DFT results

PET-OMAD-S (machine-learned potential) gives Ag4PdSr (space group P-6m2) (-3% biaxial strain in the (10-10) plane) a volume of 19.5 Å³/atom. DFT-PBEsol gives Ti3NbAl4 (space group C2/m) a volume of 15.9 Å³/atom. DFT-r2SCAN gives Zn4Au4MgLiBa2 (space group C2/m) a volume of 22.2 Å³/atom. MACE-MPA-0 (machine-learned potential) gives beta-W (+2.4% biaxial strain in the (110) plane) a volume of 16.5 Å³/atom. In experiments on unstrained W (Pm-3n), the volume is 16.42 Å³/atom (diffraction). DFT-HSE06 gives ordered Zn0.5Hg0.5S (space group Pmn21) a volume of 23.9 Å³/atom. DFT-PBEsol gives AuMgSb (space group F-43m) a volume of 22.4 Å³/atom. LAK gives HgKCsSe2 (space group I-4m2) a volume of 35.9 Å³/atom. DFT-r2SCAN gives Co2Cd2Ge (space group P-3m1) a volume of 15.8 Å³/atom. AM05 predicts that cubic ZrN has a volume of 11.8 Å³/atom. In experiments on ZrN (Fm-3m), the volume is 11.99 Å³/atom (diffraction). rVV10 gives ordered In0.5Ga0.5SeI (space group Cm) (+1.5% biaxial strain in the (010) plane) a volume of 34.3 Å³/atom. r2SCAN+SOC predicts that PtPdBa8P2 (space group C2/m) has a volume of 49.1 Å³/atom. DFT (LDA) gives CaCl2-type GeO2 (space group Pnnm) (at 4.5 GPa) a volume of 8.9 Å³/atom. In experiments on GeO2 (P42/mnm) at ambient pressure, the volume is 9.21 Å³/atom (diffraction). rVV10 predicts that HgHI (space group P1) has a volume of 30.0 Å³/atom. DFT-HSE06 gives In2SbBi (space group I-42d) a volume of 36.7 Å³/atom. DFT-r2SCAN gives WN2 (space group P-6m2) (-2.4% biaxial strain in the (10-10) plane) a volume of 9.2 Å³/atom. Experimentally, unstrained WN2 (R-3m) has a volume of 13.18 Å³/atom (diffraction). TPSS predicts that Cr4N (space group Cmmm) has a volume of 10.3 Å³/atom. DFT-r2SCAN predicts that Nb2TiWC4 (space group Pmm2) has a volume of 11.1 Å³/atom. DFT-PBEsol predicts that Al4ZnSb4S (space group R3m) has a volume of 27.3 Å³/atom. DFT-r2SCAN predicts that W2Nb3 (space group Fmmm) has a volume of 17.0 Å³/atom. DFT-PBEsol gives InRhIrTi (space group I-4m2) (+0.5% biaxial strain in the (001) plane) a volume of 15.4 Å³/atom. SCAN gives RuWHfC (space group P-6m2) a volume of 13.5 Å³/atom. MACE-MPA-0 (machine-learned potential) predicts that MoTi2HfN4 (space group P3m1) has a volume of 10.2 Å³/atom. DFT-PBEsol predicts that CuAuBa2 (space group Fm-3m) has a volume of 29.2 Å³/atom. DFT-r2SCAN predicts that Rb5BrI4 (space group I4/mmm) has a volume of 49.0 Å³/atom.